Within LDA, K3H2F in P-3m1, No. 164 is found to have a formation energy of -1.29 eV/atom.

Within HSE06, GeSi3 in R3m is found to have a volume of 20.7 Å³/atom.

Al3TiRh4 in P4/mmm was studied in PBEsol, where its bulk modulus equals 213 GPa.

MgHgSn2As3P in P1 was studied in PET-OMat-S (machine-learned potential) (remark: without LO-TO splitting), where its highest zone-center phonon frequency equals 326 cm-1.

Within WC, Ta3CN2 in P-62m, No. 189 is found to have a density of states within about 0.2 eV of the Fermi level of 0.457 states/eV per atom.

Mg3PI3 in Pm, No. 6 was studied in r²SCAN, where its calculated band gap equals 2.98 eV.

Within r²SCAN, ordered In0.5Ga0.5Ni in P4/mmm, No. 123 is found to have a density of states within about 0.2 eV of the Fermi level of 0.422 states/eV per atom, a mean Fermi velocity of 6.660 10⁵ m/s, a Drude plasma energy (mean over directions) of 6.609 eV, a Drude plasma energy (in the basal plane) of 6.900 eV, a Drude plasma energy (along c) of 5.984 eV and a resistivity times mean free path, ρλ (mean over directions) of 8.440 10⁻¹⁶ Ω m².

Ga2Al5P4Sb3 in R3m, No. 160 was studied in r²SCAN, where its volume equals 24.0 Å³/atom.

Na2LiTaSSe3 in Cm, No. 8 was studied in r²SCAN, where its static dielectric constant equals 3.5.

W2MoSi6 in C222, No. 21 was studied in PET-OMAD-S (machine-learned potential), where its volume equals 13.3 Å³/atom.

Within PBEsol, Rb2HfF6 in P-3m1, No. 164 is found to have a static dielectric constant of 9.4.

As measured, Co2MnGa (Fm-3m) has a saturation moment per atom of 1.01 μB (L21, spontaneous magnetisation at 4.2 or 5 K). full-Heusler Co2MnGa was studied in r²SCAN, where its net magnetic moment equals 1.10 μB/atom.

Within HSE06, La3CuSnSe7 in P63 (-4.5% uniaxial strain along [11-20]) is found to have a calculated band gap of 2.03 eV.

Within HSE06, RbCaSb in P4/nmm, No. 129 is found to have a calculated smallest direct gap of 2.262 eV.

Experiment gives MgZn2O3 (alloy, P63mc) a band gap of 3.99 eV (film, optical transmission). MgZn2O3 in I4/mmm, No. 139 (pressure: 3 GPa) was studied in BLYP+D3(BJ), where its calculated smallest direct gap equals 2.910 eV.

Within r²SCAN, Rh2Ir in Immm, No. 71 is found to have a density of 15.82 g/cm³, a mean distance to the nearest neighbour of 2.680 Å, a lattice constant a of 2.700 Å, a lattice constant b of 3.824 Å, a lattice constant c of 8.091 Å and a mean distance from the Ir site to its 12 nearest neighbours of 2.698 Å.